Compound, Space group, System, Method, Remark, Result, experimental value
Sn6Ir4Zr (001), #121, 9.6 Å thick film, SOGGA, -, electronic density of states near the Fermi level (within about 0.2 eV) 0.501 states/eV per atom, -
Cu5Ge (100), #65, 5.5 Å thick film, PBEsol, doubtful, electronic density of states near the Fermi level (within about 0.2 eV) 0.462 states/eV per atom, -
CeSb, Fm-3m, -, PBEsol, -, electronic density of states near the Fermi level (within about 0.2 eV) 4.703 states/eV per atom; average Fermi velocity 0.543 10⁵ m/s; electron spin polarization in an energy window around E_F 88.02 %; highest spin moment of any atom 0.710 μ_B, "ordered moment = 2 μB (magnetically ordered phases, for Ce, quoted from earlier experiments)"
AuAg5, P-62m, "(10-10) surface, 17.1 Å film", GAM, doubtful, electronic density of states near the Fermi level (within about 0.2 eV) 0.255 states/eV per atom, -
FeNaP, #129, -, r2SCAN, -, electronic density of states near the Fermi level (within about 0.2 eV) 0.360 states/eV per atom, -
RuIrCuAl, P4mm, "(110) surface, 8.1 Å film", HSE06, -, electronic density of states near the Fermi level (within about 0.2 eV) 0.463 states/eV per atom, -
AgW6 (10-11), #148, 7.8 Å thick film, TM, -, electronic density of states near the Fermi level (within about 0.2 eV) 0.873 states/eV per atom, -
V4N2PAs, #187, -, vdW-DF3-opt1, -, electronic density of states near the Fermi level (within about 0.2 eV) 0.690 states/eV per atom, -
CuWTi, -, "(100) film, ~8 Å thick, indexed on the ordered crystal's axes, outermost Cu replaced by Ag", HSE12s, -, electronic density of states near the Fermi level (within about 0.2 eV) 0.484 states/eV per atom; electron spin polarization in an energy window around E_F 24.71 %; highest spin moment of any atom 1.135 μ_B, -
Rh3Ir2 (010), #11, 3.8 Å thick film, HSE06, -, electronic density of states near the Fermi level (within about 0.2 eV) 1.112 states/eV per atom, -
InPd2Zr3 (110), #123, 8.9 Å thick film, r2SCAN, -, electronic density of states near the Fermi level (within about 0.2 eV) 0.998 states/eV per atom, -
SnCuCa (100), #129, 11.1 Å thick film, r2SCAN, -, electronic density of states near the Fermi level (within about 0.2 eV) 0.344 states/eV per atom, -
NiPtFe2 (100), #139, 3.6 Å thick film, r2SCAN+rVV10, -, electronic density of states near the Fermi level (within about 0.2 eV) 0.837 states/eV per atom; electron spin polarization in an energy window around E_F -58.79 %; highest spin moment of any atom 3.331 μ_B, -
Ir4Ru, #166, -, PBEsol, -, electronic density of states near the Fermi level (within about 0.2 eV) 0.893 states/eV per atom; G_Hill 244.4 GPa; polycrystalline Young's modulus (Hill) 604.0 GPa; C11 738.6 GPa; C12 220.7 GPa; C13 188.2 GPa, -
Sn2Al2Ba (100), #129, 7.6 Å thick film, r2SCAN, doubtful, electronic density of states near the Fermi level (within about 0.2 eV) 0.339 states/eV per atom, -
Fe4NbHf5, #123, -, PBEsol, doubtful, electronic density of states near the Fermi level (within about 0.2 eV) 0.542 states/eV per atom, -
In2ZnLa3 (110), #123, 10.6 Å thick film, WC, -, electronic density of states near the Fermi level (within about 0.2 eV) 0.867 states/eV per atom, -
Ni3W (10-10), #194, 8.7 Å thick film, HSE06, -, electronic density of states near the Fermi level (within about 0.2 eV) 0.311 states/eV per atom, -
Zn2ZrSc (110), #123, 4.6 Å thick film, HSEsol+SOC, -, electronic density of states near the Fermi level (within about 0.2 eV) 1.030 states/eV per atom, -
Zn3RhCa2 (10-10), #194, 9.2 Å thick film, r2SCAN+SOC, -, electronic density of states near the Fermi level (within about 0.2 eV) 0.514 states/eV per atom, -
PdRuP (110), #216, 5.9 Å thick film, optB88-vdW, -, electronic density of states near the Fermi level (within about 0.2 eV) 0.947 states/eV per atom, -
Ga2Zn4Y (110), #65, 11.6 Å thick film, r2SCAN, -, electronic density of states near the Fermi level (within about 0.2 eV) 0.332 states/eV per atom, -
Ca3Pd2Ag, P4/mmm, "(110) surface, 10.0 Å film", PBEsol, -, electronic density of states near the Fermi level (within about 0.2 eV) 0.313 states/eV per atom, -
ZnMg2Si, -, "(010) film, ~8 Å thick, indexed on the ordered crystal's axes", PBEsol, -, electronic density of states near the Fermi level (within about 0.2 eV) 0.449 states/eV per atom, -